Simulation summary

We ran LAK on InWO3 (Pm-3m) (started as R3c) (remark: doubtful) and found that its density of states N(E) averaged over approximately EF ± 0.4 eV is 0.248 states/eV per atom.

We ran DFT (PBE) on Mo9PtNiCu (P4mm, No. 99) (+2.4% (001) biaxial strain) and found that its density of states N(E) averaged over approximately EF ± 0.4 eV is 0.802 states/eV per atom.

We ran r2SCAN+D3(BJ) on Al3B5P8 (P3m1) (on the lattice of Al3B5As8) and found that its density of states N(E) averaged over approximately EF ± 0.4 eV is 0.274 states/eV per atom.

When Pt4GeSi3 (Pmc21) is calculated with rSCAN (remark: doubtful: the average over energy may be far from the value at the Fermi level itself, and can even change the other way), the density of states N(E) averaged over approximately EF ± 0.4 eV is 0.238 states/eV per atom.

We ran DFT (LDA) on Fe3Co4Pd5 (Pmmm, No. 47) and found that its density of states N(E) averaged over approximately EF ± 0.4 eV is 0.964 states/eV per atom, its spin polarization around the Fermi energy is -63.78 % and its maximum spin magnetic moment on a single atom is 3.011 Bohr magnetons.

When Ag9InGeBi (P3m1, No. 156) is calculated with DFT (PBEsol), the density of states N(E) averaged over approximately EF ± 0.4 eV is 0.330 states/eV per atom.

When MnIn4 (Im-3m, No. 229) is calculated with DFT (PBEsol), the density of states N(E) averaged over approximately EF ± 0.4 eV is 0.398 states/eV per atom and the maximum spin magnetic moment on a single atom is 2.223 Bohr magnetons.

When TiHf2NbO8 (Cmmm) (+2.4% biaxial strain in the (001) plane, other dimensions held) is calculated with DFT (PBEsol) (remark: doubtful), the density of states N(E) averaged over approximately EF ± 0.4 eV is 0.304 states/eV per atom and the spin polarization around the Fermi energy is 58.49 %.

When Co3NiSiGe (Pm) (+4.5% biaxial strain in the (010) plane, other dimensions held) is calculated with DFT (PBE), the density of states N(E) averaged over approximately EF ± 0.4 eV is 0.928 states/eV per atom, the spin polarization around the Fermi energy is -37.96 %, the maximum spin magnetic moment on a single atom is 0.960 Bohr magnetons, the E_strain is 52.27 meV/atom and the avg. in-plane stress (+ = tension) is 14.71 GPa.

When TiMo3Co8 (P-4m2, No. 115) (+2% equibiaxial strain in (001), other strain components zero) is calculated with DFT (PBEsol), the density of states N(E) averaged over approximately EF ± 0.4 eV is 1.630 states/eV per atom, the spin polarization around the Fermi energy is -14.30 %, the maximum spin magnetic moment on a single atom is 0.665 Bohr magnetons and the avg. in-plane stress (+ = tension) is 10.68 GPa.

When NbWSe4 (P-3m1, No. 164) (-2.4% (0001) biaxial strain) is calculated with rev-vdW-DF2, the density of states N(E) averaged over approximately EF ± 0.4 eV is 0.445 states/eV per atom, the E_strain is 16.62 meV/atom and the avg. in-plane stress (+ = tension) is -5.272 GPa.

We ran rSCAN on VNbO4 (P-421m, No. 113) (AFM stacking of FM (100) layers) (remark: doubtful) and found that its density of states N(E) averaged over approximately EF ± 0.4 eV is 0.453 states/eV per atom.

When Sr5Ge3H (I4/mcm) (on the lattice of Ca5Ge3H) is calculated with PBE+D3(BJ) (remark: doubtful), the density of states N(E) averaged over approximately EF ± 0.4 eV is 0.448 states/eV per atom.

We ran DFT (LDA) on TiIr2NbO8 (Imm2, No. 44) (remark: doubtful) and found that its density of states N(E) averaged over approximately EF ± 0.4 eV is 0.314 states/eV per atom.

We ran DFT (PBE) on CoNiSi4 (C2/m) and found that its density of states N(E) averaged over approximately EF ± 0.4 eV is 0.183 states/eV per atom.

When Ga5AlN5P (P3m1, No. 156) (shear strain of +0.75% between the [1-100] and [11-20] directions) is calculated with revPBE+D3(BJ), the density of states N(E) averaged over approximately EF ± 0.4 eV is 0.045 states/eV per atom.

We ran PBE+D3(BJ) on Sb (R-3m, No. 166) (starting from the P21/m structure) (remark: doubtful) and found that its density of states N(E) averaged over approximately EF ± 0.4 eV is 0.467 states/eV per atom and its ΔE (vs. R-3m phase) is 30.05 meV/atom.

We ran DFT (LDA) on SrMn2As2 (P-3m1, No. 164) (FM state) and found that its density of states N(E) averaged over approximately EF ± 0.4 eV is 0.825 states/eV per atom, its spin polarization around the Fermi energy is -1.19 % and its maximum spin magnetic moment on a single atom is 2.099 Bohr magnetons. Experimentally, SrMn2As2 (trigonal CaAl2Si2-type, P-3m1) has an ordered moment of 3.6 μB (for Mn, neutron diffraction).

When TaPt2Si3 (Pmc21) is calculated with DFT (LDA), the density of states N(E) averaged over approximately EF ± 0.4 eV is 0.284 states/eV per atom.

We ran PW91 on NiGe (Pnma, No. 62) (at the lattice parameters of PtGe) and found that its density of states N(E) averaged over approximately EF ± 0.4 eV is 0.499 states/eV per atom.

When AuMnSb (I-4m2, No. 119) is calculated with LDA (VWN), the density of states N(E) averaged over approximately EF ± 0.4 eV is 0.343 states/eV per atom and the maximum spin magnetic moment on a single atom is 4.051 Bohr magnetons. Experiment gives AuMnSb (F-43m) an ordered moment of 4.2 μB (for Mn).

We ran rVV10 on AuSb2GaTe5 (P-3m1, No. 164) (ordered P-3m1 structure with 33% unlike-atom pairs) and found that its density of states N(E) averaged over approximately EF ± 0.4 eV is 0.439 states/eV per atom and its total-energy difference E − E(ordered P3m1) is -0.174 meV/atom.

When Ti3C2Si (P63/mmc) is calculated with DFT (r2SCAN), the density of states N(E) averaged over approximately EF ± 0.4 eV is 0.299 states/eV per atom, the arithmetic mean of the Voigt and Reuss shear moduli is 150.2 GPa, the aggregate Young's modulus Y (VRH) is 357.6 GPa, the second-order elastic constant C11 is 383.9 GPa, the second-order elastic constant C12 is 89.51 GPa and the second-order elastic constant C13 is 103.6 GPa. As measured, it has a shear modulus of 143.8 GPa (polycrystal, 298 K, resonant ultrasound spectroscopy) and a Young's modulus of 330 GPa (approximate value).

We ran DFT (PBE) on Nb4C3Si MAX phase (under uniaxial strain of -1% in the [0001] direction) (remark: doubtful) and found that its density of states N(E) averaged over approximately EF ± 0.4 eV is 0.384 states/eV per atom.

We ran DFT (PBE) on In8Te3Se2S3 (P4mm) and found that its density of states N(E) averaged over approximately EF ± 0.4 eV is 0.453 states/eV per atom.

When Zr5AgSb3 (P63/mcm, No. 193) is calculated with DFT (PBE), the density of states N(E) averaged over approximately EF ± 0.4 eV is 0.658 states/eV per atom.

We ran DFT (r2SCAN) on MgPdTe4 (P21/c, No. 14) (+1% (010) biaxial strain) and found that its density of states N(E) averaged over approximately EF ± 0.4 eV is 0.430 states/eV per atom.

We ran optB88-vdW on Ta2NbC3 (P-6m2, No. 187) ([0001] axis strained by -3%, remaining dimensions unchanged) and found that its density of states N(E) averaged over approximately EF ± 0.4 eV is 0.408 states/eV per atom.

When Cu2AsCl (P-6m2, No. 187) (8 GPa) is calculated with PBE+D3, the density of states N(E) averaged over approximately EF ± 0.4 eV is 0.261 states/eV per atom.

When Cd3SnTe4 (P4/mmm, No. 123) is calculated with TPSS (remark: doubtful), the density of states N(E) averaged over approximately EF ± 0.4 eV is 0.239 states/eV per atom.

We ran DFT (PBE) on W3Ru2Si10 (C2/m, No. 12) and found that its density of states N(E) averaged over approximately EF ± 0.4 eV is 0.215 states/eV per atom.

We ran DFT (PBEsol) on spinel Co3S4 (-2% (001) biaxial strain) and found that its density of states N(E) averaged over approximately EF ± 0.4 eV is 0.586 states/eV per atom, its E_strain is 7.738 meV/atom and its avg. in-plane stress (+ = tension) is -4.889 GPa.